Computed values

optB88-vdW run on rhombohedral AgTaO₃ (space group R3c) finished: volume = 12.3 Å3/atom [lab value: volume 12.10 Å³/atom (diffraction)]
r2SCAN+D4 run on MgZn2-type HfMn₂ finished: volume = 15.7 Å3/atom [lab value: volume 14.79 Å³/atom (diffraction)]
RPBE run on YAg2 (space group I4/mmm) finished: volume = 22.6 Å3/atom
MS2 run on pyrochlore La₂Hf₂O₇ finished: volume = 14.0 Å3/atom
PET-OMATPES (a learned potential that was trained on r2SCAN), at its own relaxed structure and not DFT's run on ScCl3 (space group R-3) finished: volume = 27.6 Å3/atom [lab value: volume 26.11 Å³/atom (293 K, diffraction)]
PBE run on β-Ag₈SnSe₆ (remark: it relaxed far from the starting structure) finished: volume = 24.0 Å3/atom [lab value: volume 22.80 Å³/atom (diffraction)]
r2SCAN+rVV10 run on Th₃N₄ (space group R-3m) finished: volume = 16.8 Å3/atom [lab value: volume 16.96 Å³/atom (diffraction)]
HSEsol run on CdSb (space group Pbca) finished: volume = 28.2 Å3/atom [lab value: volume 28.46 Å³/atom (diffraction)]
r2SCAN run on LuSi (space group Cmcm) finished: volume = 19.9 Å3/atom
r2SCAN run on Y₅Pb₃ (space group P6₃/mcm) finished: volume = 29.5 Å3/atom
vdW-DF2 run on rock-salt LaP (space group Fm-3m) finished: volume = 29.7 Å3/atom [lab value: volume 27.18 Å³/atom (diffraction)]
MS2 run on Li₂SiO₃ (space group Cmc2₁) finished: volume = 9.7 Å3/atom [lab value: volume 9.83 Å³/atom (298 K, diffraction)]
PBE+U run on LiYbW₂O₈ (space group P2/c) finished: volume = 12.5 Å3/atom [lab value: volume 11.82 Å³/atom (diffraction)]
revPBE+D3 run on AlOCl (space group Pmmn) finished: volume = 14.8 Å3/atom [lab value: volume 16.71 Å³/atom (diffraction)]
PBE+U run on Co₄Nb₂O₉ (space group P-3c1) finished: volume = 11.3 Å3/atom [lab value: volume 10.93 Å³/atom (297 K, diffraction)]
r2SCAN run on Cs₂MgGe₃Se₈ (space group P2₁2₁2₁) finished: volume = 32.7 Å3/atom [lab value: volume 30.95 Å³/atom (293 K, diffraction)]